r²SCAN gives HgIBr (space group Cmc21) a computed electronic band gap of 2.59 eV. Experiment gives HgIBr (alloy, Cmc21) a band gap of 2.7 eV (approximate absorption edge from UV-vis diffuse reflectance).
r²SCAN predicts that Y₂MgGeO₆ (space group R3) has a computed electronic band gap of 5.52 eV.
HSE predicts that Au₂ThF₆ (space group Ibam) has a computed electronic band gap of 2.24 eV.
HSE gives GdLuO₃ (space group R-3) a computed electronic band gap of 5.70 eV.